BaMnWO6 in P312, -2% uniaxial strain along [11-20] by WC → magnetic moment 0.33 μ_B/atom
ZnAu₂Sc₃ in No. 123 by LDA → ΔEf -0.70 eV per atom
ordered Zr₀.₂₅Ti₀.₇₅Si in No. 8, -2% uniaxial strain along [100] by r²SCAN → frequency of the lowest Γ-point optical mode (negative values denote imaginary frequencies) 157.7 cm-1
Sr6ZrO8 in Fm-3m, +3% uniaxial strain along [111] by r²SCAN → unit cell dimension a 10.20 Å, ρ_calc 4.663 g/cm³, ⟨dNN⟩ 2.360 Å, shortest Sr–X distance (X in the first shell) 2.540 Å, maximum first-shell bond length around strontium 2.601 Å, mean transverse normal strain -0.679 %
TiAl3-type Pt₃V by BEEF-vdW → density of electronic states g(E) within roughly 0.2 eV on either side of the Fermi level 0.934 states/eV per atom, average electron speed at the Fermi level 3.088 10⁵ m/s, DOS spin polarization near EF 36.33 %, largest local spin magnetic moment μ_spin 0.815 μ_B; vs experiment: Pt3V (phase not stated): ordered moment 1 μB (for V, 1.7 K, atomically ordered)
Ti₂HfC₃ in No. 164 by optPBE-vdW → computed band gap 0.00 eV
SbAs₃O₄F₄ in No. 1 by r2SCAN+D3(BJ) (remark: without LO-TO splitting) → highest Γ-point phonon frequency 791 cm-1
ordered In₀.₂Ga₀.₈P₀.₆Sb₀.₄ in No. 160, +1.5% biaxial strain in the (0001) plane by r²SCAN → volume per atom 25.3 Å^3/atom
HfSr₂Se₄ in No. 55 by rev-vdW-DF2 → computed band gap 1.07 eV
CuTi₂ in No. 69 by r²SCAN → density of electronic states g(E) within roughly 0.4 eV on either side of the Fermi level 0.642 states/eV per atom, maximum phonon frequency at Γ (simulation cell) 298.2 cm-1
Ir₁₀MoTa in No. 12 by r²SCAN → density of electronic states g(E) within roughly 0.4 eV on either side of the Fermi level 0.628 states/eV per atom
MgSc3FeCo in I4/mmm by HISS (remark: doubtful: the cells may be in different spin or electronic states, so their differences needn't come from the stated change) → volume per atom 17.8 Å^3/atom
SnZrRa₂O₆ in No. 225, -1% biaxial strain in the (001) plane by r2SCAN+D3(BJ) → average high-frequency dielectric constant 4.369, directionally averaged long-wavelength refractive index 2.090, linear birefringence (e-ray index minus o-ray index) 0.000
BiInRb₂ in No. 63 by GGA-PBEsol → incompressibility 12 GPa
ordered In₀.₂₅Al₀.₅Ga₀.₂₅P in No. 25 by PBEsol+D3(BJ) → volume per atom 21.3 Å^3/atom
La3YIn2Se3S3 in Cm by GGA-PBEsol → frequency of the lowest Γ-point optical mode (negative values denote imaginary frequencies) 35.87 cm-1
wolframite-type magnesium molybdate, -3.6% biaxial strain in the (001) plane by r2SCAN+rVV10 → volume per atom 10.3 Å^3/atom; vs experiment: unstrained MgMoO4 (C2/m): volume 13.23 Å³/atom (293 K, diffraction)
Sc₂S₃ (scandium(III) sulfide) in No. 71 by GGA-PBEsol → volume per atom 20.8 Å^3/atom
CuTaGe₂ in No. 123 by LDA → density of electronic states g(E) within roughly 0.2 eV on either side of the Fermi level 0.496 states/eV per atom, average electron speed at the Fermi level 5.758 10⁵ m/s
AlGa₂P₂As in No. 44 by GGA-PBEsol → static εr 12.5
TlCdInI2Br4 in C2 by r²SCAN → ΔEf -1.04 eV per atom
Al₄SrS₇ in No. 15, -2% uniaxial strain along [010] by GGA-PBEsol → volume per atom 23.6 Å^3/atom
HgCuLiSiS₄ in No. 82 by HSE (remark: doubtful) → hole effective mass mh* harmonically averaged over directions 2.389 mₑ
InTlS in No. 63, on the lattice of KInS by r²SCAN → frequency of the lowest Γ-point optical mode (negative values denote imaginary frequencies) 15.88 cm-1